compound  space group  system  method  result  observed
Co6GeSi  P4/mmm  -  PET-OMat-S (machine-learned potential)  wavenumber of the lowest-lying optical phonon at the Brillouin zone centre (negative if imaginary) 120.0 1/cm  -
Sc₂O₃  No. 167  ε_[1-100] = -3%, uniaxial  rigid-ion Morse (force field)  wavenumber of the lowest-lying optical phonon at the Brillouin zone centre (negative if imaginary) 260.8 1/cm  -
BaCd₂Sb₂  No. 164  -  r2SCAN meta-GGA  wavenumber of the lowest-lying optical phonon at the Brillouin zone centre (negative if imaginary) 41.62 1/cm  -
antifluorite Na₂Se  -  ε_[001] = +2%, uniaxial  DFT (PBE)  wavenumber of the lowest-lying optical phonon at the Brillouin zone centre (negative if imaginary) 150.6 1/cm; ⟨ε∞⟩ 3.912  -
SnSiO₄  No. 65  lattice fixed to that of GeSiO₄  SevenNet-l3i5+D3(BJ) (machine-learned potential)  wavenumber of the lowest-lying optical phonon at the Brillouin zone centre (negative if imaginary) -135.8 1/cm  -
cubic SrF₂  No. 225  under an applied pressure of 6 GPa  DFT (PBE)  wavenumber of the lowest-lying optical phonon at the Brillouin zone centre (negative if imaginary) 237.6 1/cm; ⟨ε∞⟩ 2.272  SrF2 (Fm-3m): electronic permittivity = 2.07 (on a single crystal)
In₅PAs₄  No. 82  -  SevenNet-0 (machine-learned potential)  wavenumber of the lowest-lying optical phonon at the Brillouin zone centre (negative if imaginary) 59.59 1/cm  -
Mg₂CdZnTe₄  No. 6  -  MACE-MPA-0 (machine-learned potential)  wavenumber of the lowest-lying optical phonon at the Brillouin zone centre (negative if imaginary) 31.29 1/cm  -
antifluorite Rb2Se  Fm-3m  +1.6% biaxial strain in the (110) plane  DFT (PBE)  wavenumber of the lowest-lying optical phonon at the Brillouin zone centre (negative if imaginary) 71.52 1/cm; ⟨ε∞⟩ 3.333; static refractive index n(0) averaged over directions 1.825  -
smithsonite (ZnCO₃)  No. 167  uniaxially strained by -3.6% along [0001], zero transverse strain  DFT (PBEsol)  wavenumber of the lowest-lying optical phonon at the Brillouin zone centre (negative if imaginary) 144.8 1/cm; ⟨ε∞⟩ 3.521; static refractive index n(0) averaged over directions 1.876; birefringence n∥ − n⊥ relative to the optic axis -0.267  unstrained ZnCO3 (R-3c): refractive index = 1.7; unstrained ZnCO3 (smithsonite, R-3c): size of the birefringence = 0.225 (at 589 nm, uniaxial negative)
Na₂BaNBr  No. 123  -  PET-OMat-S (machine-learned potential)  wavenumber of the lowest-lying optical phonon at the Brillouin zone centre (negative if imaginary) 33.47 1/cm  -
CsCl-type MgAg  -  biaxially strained by -1.5% in the (111) plane  EAM (force field)  wavenumber of the lowest-lying optical phonon at the Brillouin zone centre (negative if imaginary) 229.2 1/cm  -